Task: estimate the HSE06 hybrid DFT result for a bismuth-on-selenium substitution (site 2 of 2) in InAlSe₂ (Cc, #9) (sublattice concentration 1/16) (remark: doubtful: a missing or small moment may come from starting with too little spin, or none).
Answer: theoretical energy of the lowest unoccupied state relative to the highest occupied state 0.000 eV

Task: estimate the HSEsol+SOC result for BaAl₂Ti₂O₈ (P3̄, #147).
Answer: theoretical band-gap energy 6.51 eV

Q: What does DFT (PBEsol) give for CsAcTe₂ (R3̄m, #166)?
A: The B0 is 25 GPa.

Q: What does DFT (PBEsol) give for PoGa₂Se₄ (100) (I4/m, #87) (t_film = 11.3 Å)?
A: The E_vac − E_VBM is 5.45 eV.

Task: estimate the DFT (PBEsol) result for a (110) film of PtCuAl (about 8 Å thick).
Answer: work function φ 4.66 eV

Task: estimate the r2SCAN+SOC result for KLaSSe (112̄0) (R3m, #160) (t_film = 8.6 Å).
Answer: electron affinity (EA) 1.90 eV

Task: estimate the r2SCAN meta-GGA result for Ti₁₀PdPt (C2/m, #12) (remark: doubtful: the cell and its end members may not have kept one structure).
Answer: enthalpy of mixing ΔH_mix from the Cmmm end members Ti₅Pd and Ti₅Pt -2.445 meV atom⁻¹

Task: estimate the MACE-MPA-0 (machine-learned potential) result for Sr₂NiMoO₆ (Fm3̄m, #225).
Answer: volume per atom 12.7 Å^3/atom
Measurements on Sr2NiMoO6 (I4/m) find a volume of 12.16 Å³/atom (diffraction).

Task: estimate the r2SCAN+D3(BJ)-ATM result for InGaSe₃ (010) (Cc, #9) (t_film = 6.0 Å).
Answer: surface energy per unit area 0.43 J m-2

Q: What does HSE06 hybrid DFT give for TiTa₆W₅ (Immm, #71)?
A: The DOS near EF (about ±0.4 eV) is 0.694 states/eV per atom.

Q: What does r2SCAN meta-GGA give for a palladium-on-calcium substitution in ilmenite-type CaSnO₃ (sublattice concentration 1/6)?
A: The cell parameter a is 5.484 Å, the unit-cell edge length c is 15.23 Å, the mean dopant–neighbour distance over the 6 closest atoms is 2.300 Å and the relative change in volume per atom is -1.112 %.

Task: estimate the DFT-LDA result for Bi substituting for Al (site 1 of 2) in D022 NbAl3 (I4/mmm) (1 in 27).
Answer: DOS near EF (about ±0.4 eV) 0.261 states/eV per atom

Task: estimate the SevenNet-0 (machine-learned potential) result for Ag₂In₂GeO₆ (C2/m, #12) (remark: without LO-TO splitting).
Answer: highest Γ-point phonon frequency 564 cm^-1

Task: estimate the DFT (PBEsol) result for Pd₂NiTe₆ (010) (C2/m, #12) (t_film = 6.0 Å).
Answer: surface energy per unit area 0.62 J m-2

Task: estimate the DFT (PBEsol) result for Cd₃Zn₂S₂Te₃ (R3m, #160) (remark: without LO-TO splitting).
Answer: highest Γ-point phonon frequency 308 cm^-1

Q: What does r2SCAN meta-GGA give for NaAl₂₃N₂₄ (R3, #146)?
A: The cell parameter a is 10.84 Å and the unit-cell edge length c is 15.01 Å.